DFT results

| Compound | Space group | System | Theory | Remark | Result | experimental value |
|---|---|---|---|---|---|---|
| tetragonal Ba2Cu3O4Cl2 | I4/mmm | - | AM05 | - | lattice constant a 5.478 Å; lattice constant c 14.257 Å | a = 5.514, c = 13.824 Å (polycrystal, 298 K, XRD Rietveld refinement) |
| CsCl-type thallous chloride | - | - | DFT-PBEsol | - | calculated least direct gap 1.80 eV | smallest direct gap = 3.42 eV |
| 2H-tin(IV) sulfide | - | - | RPBE | it relaxed far from the starting structure | calculated least direct gap 1.83 eV | smallest direct gap = 2.88 eV (CdI2 type, single crystal, forbidden direct transitions, optical absorption) |
| monoclinic nickel(II) tungstate | - | at the r2SCAN+U geometry | G0W0 from r2SCAN with spin-orbit coupling | - | calculated band gap 3.44 eV | band gap = 3.0 eV (monoclinic wolframite, powder, 300 K, optical absorption) |
| monoclinic GdCd4O(BO3)3 | Cm | - | DFT-PBE | - | calculated band gap 1.97 eV | - |
| palmierite-type barium orthovanadate | - | - | DFT-PBEsol | - | lattice constant a 5.735 Å; lattice constant c 21.163 Å | a = 5.762, c = 21.287 Å (diffraction) |
| Ba6SbB3S12 | P21/c | - | MS2 | - | formation energy -1.56 eV/atom | - |
| rock-salt barium monoselenide | Fm-3m | - | revPBE+D3 | - | electronic permittivity 5.24 | electronic permittivity = 4.97 (rock-salt) |